Simulation summary

GaSe, Br$_\text{Se}$ in a sheet, 1-in-18 replacement by DFT-PBE => unit-cell parameter a 3.852 angstrom, out-of-plane distance between the outermost atoms 4.827 angstrom, average bond length at the dopant site (3 nearest neighbors) 2.689 angstrom, areal strain based on area per atom 1.843 %
SrLa (space group P$\bar{6}$m2) by SevenNet-0 (machine-learned potential) => formation enthalpy 0.14 eV/atom
ordered Sc$_{0.6}$Al$_{0.4}$N (space group Immm) by DFT-PBEsol => directionally averaged hole effective mass (harmonic mean) 0.411 m_0, modulus of rigidity (Hill average) 161.4 GPa, aggregate Young's modulus Y (VRH) 391.5 GPa, max. Γ phonon freq. (computed cell) 704.3 cm^-1, Poisson's ratio from the Hill-averaged bulk and shear moduli 0.213, polycrystalline longitudinal elastic wave velocity v$_{l}$ 10.19 km/s
beta-PbO (space group Pbcm), sheet, 4 layers by DFT (LDA) => calculated energy band gap 2.05 eV; vs experimental value: bulk PbO (orthorhombic beta, Pbcm): band gap 2.5 eV